Crystal; Symmetry; System; Theory; Remark; Result; observed
Cu4InGa3O8; P-3m1; +1.5% (0001) biaxial strain; GGA-PBE; -; relative change in the (0001) interplanar spacing -0.691 %; -
TiCSi2O8; P3; -; MACE-MPA-0+D3(BJ) (machine-learned potential); -; lowest zone-centre optic mode frequency (negative when imaginary) -105.0 cm-1; -
MnHgSe2; Cm; +3% [001] uniaxial strain; PBE0; -; calculated E_gap 1.61 eV; -
Ge2V2Te5; P-3m1; sheared by +4.5% between the [1-100] and [11-20] axes; rVV10; -; "density of states N(E) averaged over approximately E_F ± 0.2 eV 0.820 states/eV per atom; degree of spin polarisation around E_F 94.51 %; largest local spin magnetic moment μ_spin 2.019 Bohr magnetons; strain-induced change in total energy 4.214 meV/atom; shear stress τ 1.057 GPa"; -
BiYO2Te; I4mm; -; DFT-LDA; -; "density 8.148 g/cm³; mean NN distance 2.461 Å; cell length a 3.888 Å; c-axis lattice parameter 12.34 Å; mean distance between the yttrium site and the 4 closest atoms 2.231 Å"; -
rock-salt ZrN; Fm-3m; -1.5% (001) biaxial strain; r²SCAN; without LO-TO splitting; top zone-centre optical mode 529 cm-1; -
L12 AgAu3; -; +0.5% (001) biaxial strain; PBE+SOC; -; "density of states N(E) averaged over approximately E_F ± 0.2 eV 0.279 states/eV per atom; ⟨v_F⟩ 9.296 10⁵ m/s; strain-induced change in total energy 0.335 meV/atom; avg. in-plane stress (+ = tension) 0.527 GPa"; -
dyscrasite (Ag3Sb); Pmm2; +0.5% (001) biaxial strain; SCAN; -; calculated E_gap 0.00 eV; unstrained Ag3Sb (phase not stated): band gap = 0 eV (metallic, no gap)
Pt; Fm-3m; -; GGA-PBE; -; compression modulus 250 GPa; bulk modulus = 278 GPa (compressibility)
InAlSb2; P-4m2; -1.5% biaxial strain in the (001) plane; GGA-PBE; -; mean atomic volume 32.9 Å3/atom; -
SrSnTi2O6; P4/mmm; -; GGA-PBE; -; formation energy -2.68 eV per atom; -
Ge2ScGaTe5; R3m; -; rev-vdW-DF2; -; mean atomic volume 28.2 Å3/atom; -
ZnHgTe2; R3m; -2% (0001) biaxial strain; r2SCAN+SOC; -; mean atomic volume 30.9 Å3/atom; -
In2GaP2Sb; P3m1; sheared by +1.5% between the [0001] and [11-20] axes; GGA-PBEsol; -; calculated E_gap 0.00 eV; -
InP2N3; Cm; -; PET-OMAD-S (machine-learned potential); -; lowest zone-centre optic mode frequency (negative when imaginary) 148.0 cm-1; -
Ga4TeSSe2; -; two-dimensional (2D) nanosheet; GGA-PBEsol; -; lowest zone-centre optic mode frequency (negative when imaginary) 51.32 cm-1; -
wurtzite ZnSe; P63mc; started as wurtzite; HSE06@PBE; -; calculated lowest direct bandgap 2.408 eV; band gap = 2.83 eV (wurtzite, 300 K, direct)
half-Heusler MnPtSn; F-43m; 12 GPa; MACE-MPA-0 (machine-learned potential); -; lowest zone-centre optic mode frequency (negative when imaginary) 178.4 cm-1; -
InGaAlN3; Cc; -; GGA-PBEsol; -; mean atomic volume 12.2 Å3/atom; -
Al4TeSeS2; P3m1; -1.5% uniaxial strain along [1-100]; PBE+D3(BJ); -; "strain-induced change in total energy 1.603 meV/atom; applied uniaxial stress (σ > 0 for tension) -1.288 GPa"; -
HfZrC2; P4/mmm; -; DFT-LDA; without LO-TO splitting; top zone-centre optical mode 570 cm-1; -
β-InGaO3; -; -; GGA-PBE; -; mean atomic volume 12.9 Å3/atom; InGaO3 (P63/mmc): volume = 11.42 Å³/atom (diffraction)
defect chalcopyrite HgGa2Te4; I-4; -; PBE+D3(BJ); -; calculated lowest direct bandgap 0.811 eV; -
Ba2Mn2As2O; P63/mmc; -; HSEsol; not the ground state; largest local spin magnetic moment μ_spin 3.900 Bohr magnetons; -